TASK run on K3ClBr2 in P-3m1, at 1 GPa finished: calculated band gap = 8.05 eV
DD-r2SCANH run on Al4 S2 Se1 Te1 in R3m, at 1 GPa finished: calculated band gap = 1.49 eV
mTASK run on Pb1 S2 Sn1 in R-3m finished: calculated band gap = 0.74 eV; vs measured: Pb1 S2 Sn1 (Pnma): optical gap 1.05 eV
hybrid DFT (HSE06) run on Ba2CdGa2O6 in C2/m finished: calculated band gap = 3.26 eV
DFT (r2SCAN) run on Na3LaO3 in Pm-3m finished: calculated band gap = 1.35 eV
OFR2 run on HfAgCuIn in F-43m finished: calculated band gap = 0.00 eV
HSE06+D3(BJ) run on NaSnP in P63mc finished: calculated band gap = 1.05 eV; vs measured: band gap 0.95 eV (powder, diffuse reflectance)
hybrid DFT (HSE06) run on Au2 Pd1 Zn2 in R-3m, (0001) biaxial strain, ε∥ = -1.5%, ε⊥ = 0 finished: calculated band gap = 0.00 eV
r2SCAN+SOC run on Mo1 P4 Ta1 W2 in Amm2 finished: calculated band gap = 0.00 eV
DFT (LDA) run on tetragonal CaWO4, (001) plane strained biaxially by +0.75% finished: calculated band gap = 3.92 eV
DFT (LDA) run on Te1 V2 in P4/nmm, in the Ta2Te lattice finished: calculated band gap = 0.00 eV
r2SCAN-L run on Cu3 Hf1 Se4 in P-43m finished: calculated band gap = 0.00 eV
optB88-vdW run on Ca2 K1 Rb1 Sb2 in P4mm finished: calculated band gap = 1.54 eV
PBEsol+D3(BJ) run on SnSe2 in P63/mmc finished: calculated band gap = 0.00 eV; vs measured: SnSe2 (P-3m1): band gap 1.03 eV
DFT (r2SCAN) run on Ag1 Au3 Fr4 S4 in C2/m finished: calculated band gap = 2.03 eV
GW (G0W0 from HSE06) run on Cd2 P3 Sb1 Si2 in C2, in the Cd2Si2P3As lattice finished: calculated band gap = 1.39 eV